Computed values

Task: estimate the HSE06 result for Mg2Pb3S3Se2 (Imm2) (at 4 GPa).
Answer: volume 22.8 Å³/atom

Q: What does r²SCAN give for rhombohedral palladium copper tin antimonide (Pd₃CuSn₂Sb₆) (R3̄, No. 148)?
A: The volume is 23.1 Å³/atom.

Task: estimate the optB88-vdW result for 1T-hafnium(IV) selenide.
Answer: volume 25.7 Å³/atom

Task: estimate the LDA result for ZrFeCo4 (F-43m) (-1.2% biaxial strain in the (001) plane).
Answer: volume 11.7 Å³/atom

Q: What does PET-OMat-S (machine-learned potential) give for rhombohedral zinc indium aluminum telluride (Zn₃InAlTe₆) (R3, No. 146)?
A: The volume is 32.2 Å³/atom.

Q: What does r²SCAN give for antifluorite dimagnesium germanide (Fm3̄m, No. 225) (+2% [001] uniaxial strain)?
A: The volume is 21.7 Å³/atom.

Task: estimate the GFN1-xTB (tight binding) result for trigonal SiBi₄Te₇ (P3̄m1, No. 164) (+1.5% (0001) biaxial strain).
Answer: volume 28.5 Å³/atom

Q: What does SevenNet-l3i5 (machine-learned potential) give for IrCu4Ag (P3m1) (+1% uniaxial strain along [11-20])?
A: The volume is 13.5 Å³/atom.

Q: What does PET-OMAD-S+D3(BJ) (machine-learned potential) give for rhombohedral yttrium oxide bromide (R3̄m, No. 166)?
A: The volume is 19.6 Å³/atom.

Task: estimate the PET-MAD-S 1.6 (machine-learned potential) result for hexagonal Li₃PdGa₂Al₃ intermetallic (P6̄2m, No. 189).
Answer: volume 15.5 Å³/atom

Task: estimate the r²SCAN result for tetragonal magnesium germanium diarsenide (P4̄m2, No. 115).
Answer: volume 24.6 Å³/atom

Q: What does PET-OMat-S (machine-learned potential) give for rhombohedral NaBrF₂ (R3̄m, No. 166) (-2.4% (0001) biaxial strain)?
A: The volume is 18.5 Å³/atom.

Task: estimate the SevenNet-l3i5 (machine-learned potential) result for orthorhombic lead tantalum niobium oxide (Pb₂TaNbO₇) (Amm2, No. 38).
Answer: volume 14.7 Å³/atom

Task: estimate the r²SCAN result for monoclinic Sr₂AuZn intermetallic (P2₁/m, No. 11) (-0.75% (001) biaxial strain).
Answer: volume 30.2 Å³/atom

Q: What does PBEsol give for orthorhombic lithium sodium bismuth telluride (LiNaBi₂Te₄) (Imma, No. 74) (46% unlike-species pairs, Imma ordering)?
A: The volume is 30.3 Å³/atom.

Q: What does PET-OMat-S (machine-learned potential) give for orthorhombic Cr₅PtPdNi₃ intermetallic (Amm2, No. 38)?
A: The volume is 12.0 Å³/atom.

Q: What does PBEsol give for orthorhombic AgFe₂SbTe₄ (Aem2, No. 39) (+1.2% (001) biaxial strain)?
A: The volume is 29.1 Å³/atom.

Q: What does PBEsol give for orthorhombic lanthanum indium mercury sulfide (LaInHgS₃) (Cmcm, No. 63) (+1% [100] uniaxial strain)?
A: The volume is 27.1 Å³/atom.

Task: estimate the rev-vdW-DF2 result for monoclinic O₂ClF (Cc, No. 9) (remark: doubtful: two programs disagree under rev-vdW-DF2).
Answer: volume 15.7 Å³/atom

Q: What does MACE-MPA-0 (machine-learned potential) give for trigonal barium lead tin oxide (Ba₃PbSn₂O₉) (P3̄m1, No. 164)?
A: The volume is 15.2 Å³/atom.

Task: estimate the MACE-MPA-0+D3(BJ) (machine-learned potential) result for monoclinic BaHfSb₂O₈ (C2/m, No. 12).
Answer: volume 17.2 Å³/atom

Q: What does MACE-MPA-0 (machine-learned potential) give for monoclinic Ga₂AlB₂As₅ (Cm, No. 8)?
A: The volume is 19.4 Å³/atom.

Q: What does PBEsol give for gamma-trititanium pentaoxide (C2/c, No. 15)?
A: The volume is 10.5 Å³/atom.
In the lab, it shows a volume of 10.68 Å³/atom (300 K, diffraction).

Task: estimate the MACE-MPA-0 (machine-learned potential) result for RuCo2Ni2Si10 (R3m) (-1.2% biaxial strain in the (0001) plane).
Answer: volume 13.4 Å³/atom